First-principles data

NaZrAl4 [Pm]
functional: PET-MAD-S 1.6 (machine-learned potential)
bulk modulus: 67 GPa

Na3TaNb2O9 [Cm]
functional: SevenNet-0 (machine-learned potential)
remark: doubtful
bulk modulus: 132 GPa

ordered Ga₀.₅Al₀.₅Bi [#115]
functional: PET-MAD-S 1.6 (machine-learned potential)
bulk modulus: 44 GPa

PbGeSi4N8 [I-4]
functional: PET-OMat-S (machine-learned potential)
bulk modulus: 203 GPa

Ta₆AlSiC₄ [#187]
functional: PET-OMat-S (machine-learned potential)
bulk modulus: 232 GPa

ordered LiIn₀.₅Al₀.₅ [#225], with the lattice vectors of Li₂AgAl
functional: DFT-PBE
bulk modulus: 62 GPa

In₅GaP₃As₃ [#8]
functional: PET-MAD-S 1.6 (machine-learned potential)
bulk modulus: 61 GPa

zincblende Sn₀.₅Ge₀.₅
functional: GFN1-xTB (tight binding)
bulk modulus: 65 GPa

ordered InTe₀.₅S₀.₅ [#166]
functional: SevenNet-0 (machine-learned potential)
bulk modulus: 50 GPa

Mn₂PdAu [#225]
functional: DFT (LDA)
remark: not the ground state
bulk modulus: 164 GPa

ordered Hg₀.₅Zn₀.₅Te [#160]
functional: DFT-PBEsol
bulk modulus: 45 GPa

NbSi5C6 [P3m1]
functional: GFN1-xTB (tight binding)
remark: doubtful: the cell is unstable against strain in DFT
bulk modulus: 182 GPa

calcite-type GaBO₃ [#167]
functional: DFT-PBE
bulk modulus: 184 GPa

MgSiN₂ [#156]
functional: PET-MAD-S 1.6 (machine-learned potential)
bulk modulus: 156 GPa
experiment: MgSiN2 (Pna21): bulk modulus 184 GPa (powder)

SnN [#225]
functional: DFT-PBEsol
bulk modulus: 146 GPa

ordered Mg₀.₇₅Zn₀.₂₅O [#123]
functional: DFT (LDA)
bulk modulus: 171 GPa

MgAs₂O₆ [#136]
functional: DFT-PBEsol
bulk modulus: 196 GPa

FePt₂Ni₅ [#123]
functional: PET-OMat-S (machine-learned potential)
bulk modulus: 131 GPa

RuNb₃O₈ [#148]
functional: SevenNet-0 (machine-learned potential)
bulk modulus: 223 GPa

Cr₃Fe₃Sn₂ [#187]
functional: MACE-MPA-0 (machine-learned potential)
bulk modulus: 109 GPa

Ru3Rh2 [C2/m]
functional: SevenNet-l3i5 (machine-learned potential)
bulk modulus: 277 GPa

HfPdS₄ [#10]
functional: rVV10
bulk modulus: 41 GPa

Ru₂Rh₃CoAl₆ [#47]
functional: MACE-MPA-0 (machine-learned potential)
bulk modulus: 199 GPa

Sn2ZrGeS4Se4 [C2]
functional: PET-OMAD-S (machine-learned potential)
bulk modulus: 15 GPa

NbWMoSi₆ [#42]
functional: MACE-MPA-0 (machine-learned potential)
bulk modulus: 257 GPa

Al₃P₂As [#156]
functional: DFT (LDA)
bulk modulus: 85 GPa

rocksalt ZnTe [#225]
functional: DFT (r2SCAN)
bulk modulus: 61 GPa
experiment: ZnTe (zincblende, F-43m): bulk modulus 51 GPa

Co₂Cu [#164]
functional: DFT-PBE
bulk modulus: 177 GPa

MgSiO3 [Imm2], started as Imm2
functional: DFT-PBEsol
bulk modulus: 210 GPa
experiment: MgSiO3 (perovskite, Pnma): bulk modulus 245 GPa (single crystal, 295 K, aggregate value from single-crystal moduli, Brillouin scattering)

ordered Si₀.₅Ge₀.₅ [#119]
functional: GFN1-xTB (tight binding)
bulk modulus: 79 GPa

ordered AlP₀.₅As₀.₅ [#160]
functional: PET-MAD-S 1.6 (machine-learned potential)
bulk modulus: 73 GPa

Hg4SeTe3 [R3m]
functional: PET-OMAD-S (machine-learned potential)
bulk modulus: 43 GPa